At the rSCAN level, a nanosheet of WSSe (remark: doubtful) shows an electron affinity of 4.05 eV.
According to DFT-PBEsol, the (010) surface of SnGeS2 (space group Cm) (3.9 Å film) has an electron affinity of 3.74 eV.
At the HSEsol level, an In2AlAs3(11-20) slab (space group P3m1) (8.5 Å film) shows an electron affinity of 3.87 eV.
At the RPBE level, an ordered Sc0.6In0.4N(010) slab (space group Immm) (9.1 Å film) shows an electron affinity of 2.82 eV.
According to DFT-HSE06, an In2Te5(100) slab (space group I4/m) (12.0 Å film) has an electron affinity of 4.20 eV.
According to HSEsol, a sheet of Bi2GaSbS6 (remark: doubtful) has an electron affinity of 4.86 eV.
At the DFT (LDA) level, a beta-Ge3N4(0001) slab (space group P63/m) (6.2 Å film) shows an electron affinity of 5.18 eV.
According to DFT-PBE, an α-PbO2-type TiO2(010) slab (11.0 Å film) has an electron affinity of 4.45 eV. As measured, TiO2 (phase not stated) has an electron affinity of 4.2 eV (approximate, solar cell photoanode).
According to DFT-PBEsol, the (11-20) surface of Cs2PtC2 (space group P-3m1) (8.6 Å film) has an electron affinity of 1.19 eV.
At the optB88-vdW level, a sheet of HfPtS2Se2 (space group Pm) (2 layers) (remark: doubtful) shows an electron affinity of 5.74 eV.
According to DFT-r2SCAN, the (110) surface of chalcopyrite CuInSe2 (space group I-42d) (10.2 Å film) has an electron affinity of 4.34 eV. Experimentally, CuInSe2 (chalcopyrite, I-42d) has an electron affinity of 4.58 eV (300 K).
At the DFT (LDA) level, a nanosheet of tungstenite (WS2) (space group P63/mmc) (5 layers) shows an electron affinity of 4.31 eV. When WS2 (R3m) is measured, the electron affinity is 3.62 eV (film, 1 layer, inverse photoemission with UPS).
According to PBE+D3(BJ), a RbBr(110) slab (space group Pm-3m) (11.2 Å film) has an electron affinity of 1.35 eV.
At the RPBE level, a nanosheet of PtZrSnSe6 shows an electron affinity of 4.74 eV.
At the PBE+D3 level, a nanosheet of ordered InTe0.5Se0.5 (space group Cm) (2 layers) (remark: doubtful) shows an electron affinity of 4.30 eV.
According to PBE+D3, a (001) thin film of SiO2 (about 9 Å thick) has an electron affinity of 4.60 eV.